In experiments on CdSe (F-43m), the band gap is 1.7 eV (sphalerite, 300 K, direct).
Task: estimate the GW (G0W0@PBE) result for zinc-blende CdSe (F-43m).
Answer: computed E_gap 1.34 eV

When unstrained PbSe0.5Te0.5 (alloy, Fm-3m) is measured, the band gap is 0.3 eV (300 K, optical gap).
Q: What does HSE give for ordered PbSe0.5Te0.5 (R3m, rhombohedral) (on the lattice of Hg2SeTe)?
A: The computed E_gap is 0.74 eV.